lithium disilicate (Ccc2)
functional: r²SCAN
maximum phonon frequency ω_max at the Gamma point (no NAC): 1175 cm⁻¹
phonon frequency ω of the strongest Raman-active mode with 700 < ω < 1400 cm⁻¹: 1108 cm⁻¹
Raman efficiency of the most intense line between 700 and 1400 cm⁻¹: 9.1 10⁻⁹ per cm and steradian
integrated intensity of the strongest Raman peak between 700 and 1400 cm⁻¹ relative to the whole spectrum: 19 %
total Raman dS/dΩ (non-LO modes, 700–1400 cm⁻¹): 12.7 10⁻⁹ per cm and steradian

Sc2ZrN2 (scandium zirconium nitride) (Immm)
functional: r²SCAN
maximum phonon frequency ω_max at the Gamma point (no NAC): 517 cm⁻¹
lowest optical phonon frequency: 189 cm⁻¹
RMS phonon frequency: 345 cm⁻¹

Na-Mg-Ag compound NaMg4Ag5 (P4/mmm)
functional: r²SCAN
maximum phonon frequency ω_max at the Gamma point (no NAC): 240 cm⁻¹
lowest optical phonon frequency: 43 cm⁻¹
frequency of Na vibrating in phase with its periodic images: 131.3 cm⁻¹

K2GeH6 (Fm-3m)
functional: r2SCAN+rVV10
maximum phonon frequency ω_max at the Gamma point (no NAC): 1702 cm⁻¹
phonon frequency ω of the strongest Raman-active mode with 120 < ω < 400 cm⁻¹: 133 cm⁻¹
Raman efficiency of the most intense line between 120 and 400 cm⁻¹: 40.2 10⁻⁹ per cm and steradian
integrated intensity of the strongest Raman peak between 120 and 400 cm⁻¹ relative to the whole spectrum: 2 %
total Raman dS/dΩ (non-LO modes, 120–400 cm⁻¹): 40.2 10⁻⁹ per cm and steradian

Ca3MoO6 (calcium molybdenum oxide) (R-3)
functional: r²SCAN
maximum phonon frequency ω_max at the Gamma point (no NAC): 778 cm⁻¹
Raman efficiency of the most intense line between 120 and 400 cm⁻¹: 53.6 10⁻⁹ per cm and steradian
integrated intensity of the strongest Raman peak between 120 and 400 cm⁻¹ relative to the whole spectrum: 7 %
total Raman dS/dΩ (non-LO modes, 120–400 cm⁻¹): 182.4 10⁻⁹ per cm and steradian

Mg2Al3B10 (magnesium aluminum boride) (P6/mmm)
functional: r²SCAN
maximum phonon frequency ω_max at the Gamma point (no NAC): 964 cm⁻¹
lowest optical phonon frequency: 75 cm⁻¹
RMS phonon frequency: 544 cm⁻¹

Ca-Zn-Ga compound Ca2ZnGa7 (P-4m2)
functional: r²SCAN
maximum phonon frequency ω_max at the Gamma point (no NAC): 250 cm⁻¹
lowest optical phonon frequency: -25 cm⁻¹

MgZn2N2 (P-3m1)
functional: r²SCAN
maximum phonon frequency ω_max at the Gamma point (no NAC): 444 cm⁻¹
lowest optical phonon frequency: 146 cm⁻¹
RMS phonon frequency: 290 cm⁻¹

YZrGa3 (Cmcm)
functional: r²SCAN
maximum phonon frequency ω_max at the Gamma point (no NAC): 295 cm⁻¹
lowest optical phonon frequency: 62 cm⁻¹
frequency of Y vibrating in phase with its periodic images: 130.5 cm⁻¹

thenardite (sodium sulfate) (Fddd)
functional: r²SCAN
maximum phonon frequency ω_max at the Gamma point (no NAC): 1159 cm⁻¹
fraction of the full-spectrum IR intensity in the strongest line between 770 and 1250 cm⁻¹: 26 %
IIR of the most intense line in the range 770–1250 cm⁻¹: 712 km/mol per formula unit
volume-normalised total infrared band strength in the range 770–1250 cm⁻¹: 23.61 km/mol per Å³
frequency of the strongest IR mode between 770 and 1250 cm⁻¹: 1127 cm⁻¹
experimental value: highest zone-centre phonon = 1154 cm⁻¹ (thenardite, Raman spectroscopy)

Sr2CuTeO6 (I4/m)
functional: r2SCAN+U
maximum phonon frequency ω_max at the Gamma point (no NAC): 730 cm⁻¹
IR intensity ratio I_max/ΣI: 30 %
integrated molar absorption coefficient of the strongest IR line: 2011 km/mol per formula unit
ΣI_IR/V (all modes): 53.34 km/mol per Å³
experimental value: highest zone-centre phonon = 750.6 cm⁻¹ (polycrystal, 295 K, Raman)

Sc3NbP2 (Pmc21)
functional: r²SCAN
maximum phonon frequency ω_max at the Gamma point (no NAC): 379 cm⁻¹
lowest optical phonon frequency: 109 cm⁻¹
RMS phonon frequency: 237 cm⁻¹